Calculated properties

Within DFT-r2SCAN, Li2BiIO6 (R-3, no. 148) is found to have a mass density of 6.10 g/cm^3 and an E_coh per atom of 3.59 eV per atom.
Li8Mn3Sn4O15 (C2/m, no. 12) was studied in r2SCAN+U, where its mass density equals 5.05 g/cm^3 and its E_hull (compound itself excluded from the hull) equals 22 meV atom⁻¹.
AuMoN (P4mm, no. 99) was studied in DFT-r2SCAN, where its net magnetic moment μ equals 0.0 μB per atom.
Experimentally, PtHg (P4/mmm) has a volume of 16.88 Å³/atom (diffraction). PtHg (P4/n, no. 85) was studied in DFT-r2SCAN, where its volume per atom equals 20 A^3/atom.
As measured, Fe3GeTe2 (P63/mmc) has a saturation moment per atom of 0.7391 μB (2 K, vibrating-sample magnetometry). FGT (P63/mmc, no. 194) was studied in r2SCAN+rVV10, where its net magnetic moment μ equals 1.2 μB per atom.
Within r2SCAN+U, Ag3NiNbO5 (C2/m, no. 12) is found to have a volume per atom of 12 A^3/atom.
Within DFT-r2SCAN, the (001) surface of LiAl(SeO4)2 (C2) (remark: may be polar) is found to have a surface formation energy of 0.9 J/m².
YPtCrO5 (I4/mmm, no. 139) was studied in r2SCAN+U, where its maximum local moment m_max equals 0.84 μ_B, its magnetization equals 0.00 T and its E(lowest non-FM order) − E(FM) equals -3 meV per magnetic atom.